{"formula": "PtRh₄", "sg": "#87", "xc": "PET-OMat-S (machine-learned potential)", "mean atomic volume [Å³ per atom]": 14.3}
{"formula": "Al₅TaTi₄", "sg": "#123", "xc": "DFT-r2SCAN", "mean atomic volume [Å³ per atom]": 16.1}
{"formula": "Zn₂AgCu₃Sr₄", "sg": "#8", "xc": "DFT (LDA)", "mean atomic volume [Å³ per atom]": 22.8}
{"formula": "Co₄CN", "sg": "#43", "xc": "PET-OMat-S (machine-learned potential)", "mean atomic volume [Å³ per atom]": 9.1}
{"formula": "Fe2Co3Ni4", "sg": "C2/m", "xc": "DFT-PBEsol", "mean atomic volume [Å³ per atom]": 10.6}
{"formula": "Ni₂Co₃", "sg": "#166", "xc": "DFT-PBEsol", "mean atomic volume [Å³ per atom]": 10.4}
{"formula": "Ti₂Hf₂Se₅Te₃", "sg": "#6", "xc": "rVV10", "mean atomic volume [Å³ per atom]": 26.5}
{"formula": "CoRhMo₂", "sg": "#47", "xc": "PET-OMat-S (machine-learned potential)", "mean atomic volume [Å³ per atom]": 13.9}
{"formula": "Cu3Au-type Cu₃Pt", "xc": "DFT-PBEsol", "mean atomic volume [Å³ per atom]": 12.3}
{"formula": "CaPdCuZn", "sg": "R3m", "xc": "r2SCAN+D3(BJ)", "mean atomic volume [Å³ per atom]": 18.9}
{"formula": "BaAu2F12", "sg": "P-4m2", "xc": "vdW-DF-cx", "mean atomic volume [Å³ per atom]": 16.3}
{"formula": "Ga₃SiSn₄Bi₄", "sg": "#8", "xc": "DFT-HSE06", "mean atomic volume [Å³ per atom]": 25.6}
{"formula": "Sc3P2", "sg": "Pnma", "xc": "DFT-r2SCAN", "mean atomic volume [Å³ per atom]": 18.9}
{"formula": "lithium triniobate (LiNb₃O₈)", "sg": "#14", "xc": "r2SCAN+rVV10", "mean atomic volume [Å³ per atom]": 11.3, "measured": "volume 11.39 Å³/atom (diffraction)"}
{"formula": "Co₂MgP₂", "sg": "#69", "xc": "DFT (LDA)", "mean atomic volume [Å³ per atom]": 12.2}
{"formula": "rock salt lanthanum monoarsenide", "xc": "DFT-PBEsol", "mean atomic volume [Å³ per atom]": 28.5, "measured": "volume 29.09 Å³/atom (diffraction)"}
{"formula": "YTeBr", "sg": "#59", "xc": "rVV10", "mean atomic volume [Å³ per atom]": 35.0}
{"formula": "Ni₃MnTe₃Se", "sg": "#160", "xc": "DFT-r2SCAN", "mean atomic volume [Å³ per atom]": 21.6}
{"formula": "AgYSTe", "sg": "#4", "xc": "MACE-MPA-0+D3(BJ) (machine-learned potential)", "mean atomic volume [Å³ per atom]": 24.6}
{"formula": "InAuTe₂", "sg": "#121", "xc": "GAM", "mean atomic volume [Å³ per atom]": 39.5}
{"formula": "PdRb₂H₂", "sg": "#139", "xc": "DFT-r2SCAN", "mean atomic volume [Å³ per atom]": 23.7}
{"formula": "Zn₂Hg₂MgTe₅", "sg": "#44", "xc": "DFT-r2SCAN", "mean atomic volume [Å³ per atom]": 32.3}
{"formula": "Zr₂Hf₂P₃O", "sg": "#65", "xc": "MACE-MPA-0 (machine-learned potential)", "mean atomic volume [Å³ per atom]": 16.6}
{"formula": "In₂ZnSe₃S", "sg": "#8", "xc": "PET-OMat-S (machine-learned potential)", "mean atomic volume [Å³ per atom]": 27.5}
{"formula": "Mo₈C₃P", "sg": "#89", "xc": "DFT-PBEsol", "mean atomic volume [Å³ per atom]": 12.1}
{"formula": "PdFeTe2", "sg": "P-3m1", "xc": "DFT-r2SCAN", "mean atomic volume [Å³ per atom]": 21.5}
{"formula": "IrTi₂Si₂", "sg": "#12", "xc": "PET-OMAD-S (machine-learned potential)", "mean atomic volume [Å³ per atom]": 14.7}
{"formula": "LiNa₅As₂", "sg": "#12", "xc": "DFT-PBEsol", "mean atomic volume [Å³ per atom]": 23.6}
{"formula": "FeBi2F8", "sg": "C2/m", "xc": "DFT-PBEsol", "mean atomic volume [Å³ per atom]": 14.4}
{"formula": "Pt₃YP", "sg": "#107", "xc": "DFT-r2SCAN", "mean atomic volume [Å³ per atom]": 17.3}
{"formula": "Li2CaAg2As2", "sg": "R-3m", "xc": "PET-OMAD-S (machine-learned potential)", "mean atomic volume [Å³ per atom]": 18.2}
{"formula": "AgCu", "sg": "#51", "xc": "EAM (force field)", "mean atomic volume [Å³ per atom]": 14.6}